With DFT-PBEsol, we obtain for Pb4GeTe5 in I4/mmm (remark: without LO-TO splitting) an ω_max(Γ) of 127 cm^-1. With DFT-r2SCAN, we obtain for V4Cr2N3 in C2 (remark: without LO-TO splitting) an ω_max(Γ) of 682 cm^-1. Calculations on CuC2N3 in Cmcm with DFT (LDA) (remark: doubtful: it relaxed to a cell whose proportions differ from the given one's by over 8%; without LO-TO splitting) yield an ω_max(Γ) of 2405 cm^-1. As measured, it has a highest zone-centre phonon of 2294 cm⁻¹ (powder, Raman and infrared spectroscopy). With PET-OMat-S (machine-learned potential), we obtain for Ni7Cu in Fm-3m (in the unit cell of Pd7Cu) (remark: without LO-TO splitting) an ω_max(Γ) of 111 cm^-1. With DFT-PBEsol, we obtain for LiZrIrSi in F-43m (remark: without LO-TO splitting) an ω_max(Γ) of 421 cm^-1. With DFT-HSE06, we obtain for ScRuCo2C in P4/mmm (remark: doubtful; without LO-TO splitting) an ω_max(Γ) of 603 cm^-1. With DFT-r2SCAN, we obtain for BaPb2MgO in P4/mmm (remark: without LO-TO splitting) an ω_max(Γ) of 330 cm^-1. With HISS, we obtain for MgPt2Al in P4/mmm (remark: without LO-TO splitting) an ω_max(Γ) of 375 cm^-1.